Eu3RuO7 (Cmcm): theory against experiment

Volume
- expt.: 13.16 Å³/atom (294 K, diffraction)
- calculated, DFT (r2SCAN): 13.21 Å³/atom